First-principles data

ceria (CeO₂) [Fm-3m, no. 225]
functional: revPBE+D3
volume: 13.4 Å³/atom
lab value: volume 13.18 Å³/atom (298 K, diffraction)

orthorhombic HoCoO₃ [Pnma, no. 62]
functional: PBE0
volume: 10.0 Å³/atom
lab value: volume 10.27 Å³/atom (diffraction)

CeRh3 [Pm-3m]
functional: HSEsol
volume: 15.7 Å³/atom
lab value: volume 16.28 Å³/atom (diffraction)

AgVO2(IO3)2 [Pccn]
functional: PBEsol
volume: 13.6 Å³/atom

TlInP2Se6 [P-1]
functional: PBEsol
volume: 26.2 Å³/atom
lab value: volume 26.06 Å³/atom (175 K, diffraction)

CaC2-type BaC₂
functional: LAK
volume: 23.6 Å³/atom

cubic perovskite CsCaCl3 [Pm-3m]
functional: vdW-DF2
volume: 32.9 Å³/atom

L12 YPt₃
functional: revTPSS
volume: 16.8 Å³/atom
lab value: volume 16.84 Å³/atom (diffraction)

CdSb [Pbca]
functional: optB86b-vdW
volume: 29.2 Å³/atom
lab value: volume 28.46 Å³/atom (diffraction)

α′-Ga₂S₃ [Cc, no. 9]
functional: r2SCAN0
volume: 21.8 Å³/atom
lab value: volume 21.34 Å³/atom (294 K, diffraction)

CeRu2Si2 [I4/mmm]
functional: rVV10
volume: 17.5 Å³/atom
lab value: volume 17.15 Å³/atom (diffraction)

orthorhombic CaPtO₃ [Cmcm, no. 63]
functional: vdW-DF-cx
volume: 11.4 Å³/atom
lab value: volume 11.40 Å³/atom (diffraction)

FeB-type HfSi
functional: PBE
volume: 17.2 Å³/atom
lab value: volume 16.97 Å³/atom (diffraction)

tetragonal CaWO₄
functional: r2SCAN
volume: 13.0 Å³/atom
lab value: volume 13.03 Å³/atom (diffraction)

PrNi [Cmcm]
functional: rev-vdW-DF2
volume: 21.9 Å³/atom
lab value: volume 22.06 Å³/atom (diffraction)

rhombohedral CsIO₃ [R3m, no. 160]
functional: r2SCAN+rVV10
volume: 19.7 Å³/atom
lab value: volume 20.37 Å³/atom (296 K, diffraction)

tetragonal Bi₂O₂Se [I4/mmm, no. 139]
functional: rev-vdW-DF2
volume: 18.8 Å³/atom
lab value: volume 18.49 Å³/atom (diffraction)

spherocobaltite (CoCO₃)
functional: BLYP
volume: 9.9 Å³/atom
lab value: volume 9.39 Å³/atom (diffraction)

rock-salt MnO
functional: rVV10
volume: 11.0 Å³/atom
lab value: volume 10.96 Å³/atom (diffraction)

Cs5P5Se12 [P-4]
functional: vdW-DF3-opt2
volume: 32.3 Å³/atom
lab value: volume 33.46 Å³/atom (292 K, diffraction)

Rh [Fm-3m]
functional: PBEsol
volume: 13.5 Å³/atom
lab value: volume 13.75 Å³/atom (diffraction)

B1 BaO
functional: r2SCANh
volume: 21.2 Å³/atom

orthorhombic NaB₁₅ [Imma, no. 74]
functional: vdW-DF3-opt2
volume: 7.8 Å³/atom
lab value: volume 7.92 Å³/atom (diffraction)

δ-NaAsSe₂
functional: PBE
volume: 28.0 Å³/atom
lab value: volume 26.13 Å³/atom (diffraction)